First-principles data

Q: What does DFT-LDA give for Pb3ZrTi2O9 [P4mm] (-0.5% uniaxial strain along [001])?
A: The m_e* is 0.77 mₑ.

Task: estimate the vdW-DF-cx result for hexagonal VC₂ [P6/mmm] (lattice fixed to that of VB₂).
Answer: computed energy gap 0.00 eV

Task: estimate the MACE-MPA-0 (machine-learned potential) result for trigonal Mg₃Zn₂CdSe₆ [P31m] (remark: without LO-TO splitting).
Answer: highest Γ-point phonon frequency 266 cm-1

Q: What does DFT (r2SCAN) give for monoclinic InGa₄AlN₆ [Cm]?
A: The average volume per atom is 11.8 Å^3/atom.

Q: What does DFT (PBE) give for a nanosheet of vanadium ditelluride (remark: doubtful: the gap is so narrow that the bands may be crossed or inverted)?
A: The computed energy gap is 0.14 eV.

Measurements on HfN (Fm-3m) find a plasma energy of 7.3 eV (film, 295 K, Drude-Lorentz fit to published optical spectra).
Q: What does DFT (r2SCAN) give for rock-salt hafnium nitride [Fm3̄m]?
A: The density of electronic states g(E) within roughly 0.2 eV on either side of the Fermi level is 0.294 states/eV per atom, the average Fermi velocity is 11.20 10⁵ m/s, the direction-averaged Drude plasma frequency is 9.401 eV and the ρ_0λ averaged over transport directions is 6.555 10⁻¹⁶ Ω m².

Q: What does MACE-MPA-0 (machine-learned potential) give for Fe3CoNi8 [P2/m] (+2.25% uniaxial strain along [001])?
A: The average volume per atom is 11.3 Å^3/atom.

Experimentally, unstrained BaN2 (C2/c) has a volume of 18.39 Å³/atom (295 K, diffraction).
Q: What does DFT (r2SCAN) give for BaN2 [C2/c] (-1.2% uniaxial strain along [100])?
A: The average volume per atom is 18.4 Å^3/atom.

As measured, SiC (phase not stated) has a density of 3.2 g/cm³ (fibre).
Task: estimate the DFT (r2SCAN) result for orthorhombic silicon carbide [Pmm2].
Answer: unit-cell parameter a 2.896 Å, unit-cell parameter b 6.732 Å, c 4.360 Å, density 3.133 g cm⁻³, mean nearest-neighbor separation 1.822 Å and shortest C nearest-neighbour distance 1.598 Å

Task: estimate the LAK result for hexagonal YGa₂ [P6/mmm] (uniaxial [0001] strain of +3%).
Answer: density of electronic states g(E) within roughly 0.2 eV on either side of the Fermi level 0.365 states/eV per atom, average Fermi velocity 6.960 10⁵ m/s, ΔE vs. the undeformed cell 4.278 meV per atom and σ (uniaxial, tension positive) 3.135 GPa

Task: estimate the SevenNet-0 (machine-learned potential) result for hexagonal Zr₃Co₃Ge₂Si [P6̄].
Answer: compression modulus 155 GPa

Task: estimate the DFT (PBEsol) result for hexagonal niobium dicarbide [P6/mmm].
Answer: density of electronic states g(E) within roughly 0.2 eV on either side of the Fermi level 0.452 states/eV per atom and average Fermi velocity 8.140 10⁵ m/s

Q: What does DFT (PBE) give for tetragonal Pt₂Cu [I4/mmm]?
A: The enthalpy of formation is -0.09 eV atom⁻¹.

Task: estimate the DFT-LDA result for rhombohedral NiCu₅Al₂ [R3̄m] ((112̄0)-plane biaxial strain: -3%).
Answer: density of electronic states g(E) within roughly 0.2 eV on either side of the Fermi level 0.303 states/eV per atom

Q: What does PBEsol+SOC give for hexagonal ytterbium [P6₃/mmc] (remark: doubtful)?
A: The density of electronic states g(E) within roughly 0.2 eV on either side of the Fermi level is 3.660 states/eV per atom.

Q: What does rSCAN give for antiperovskite Ni₃ZnC (remark: doubtful: it includes the strain energy of another functional's geometry)?
A: The enthalpy of formation is -0.07 eV atom⁻¹.